Calculations on chalcopyrite BCuSe2 (+1% biaxial strain in the (100) plane) with PBEsol yield a computed minimum direct band gap of 1.425 eV.
Calculations on CdF3Na (space group R3c) with B3PW91 yield a computed minimum direct band gap of 5.740 eV.
Calculations on PtS6SnTi (space group P-31c) with sX-LDA yield a computed minimum direct band gap of 1.412 eV.
Calculations on AsCaO8PSr2 (space group R3m) with mBJ yield a computed minimum direct band gap of 6.703 eV.
With TASK, we obtain for KLiO2Zn (space group C2/m) a computed minimum direct band gap of 4.315 eV.
With r2SCAN, we obtain for Cu2HgS4Ti (space group I-42m) (+2.25% uniaxial strain along [100], other dimensions held) a computed minimum direct band gap of 0.546 eV.
With r2SCAN, we obtain for Sr5N2Se2 (space group C2/m) a computed minimum direct band gap of 1.189 eV.
Measurements on InSe (P63/mmc) find a band gap of 1.28 eV. With GW (G0W0 from HSE06), we obtain for beta-indium(II) selenide a computed minimum direct band gap of 1.552 eV.
With r2SCAN, we obtain for AsPZn (space group I2_12_12_1) (on the lattice of CdAsP) a computed minimum direct band gap of 1.184 eV.
Calculations on tristrontium tungstate (space group C2/m) (+2% biaxial strain in the (010) plane, other dimensions held) with r2SCAN0 yield a computed minimum direct band gap of 5.590 eV.
With GW (G0W0 from HSE06), we obtain for scandium oxide chloride (space group Pmmn) a computed minimum direct band gap of 7.668 eV.
With optB88-vdW, we obtain for Al3As2In4P5 (space group R3m) (at 2 GPa) (remark: doubtful: the result may owe much to the strain of another method's geometry) a computed minimum direct band gap of 1.202 eV.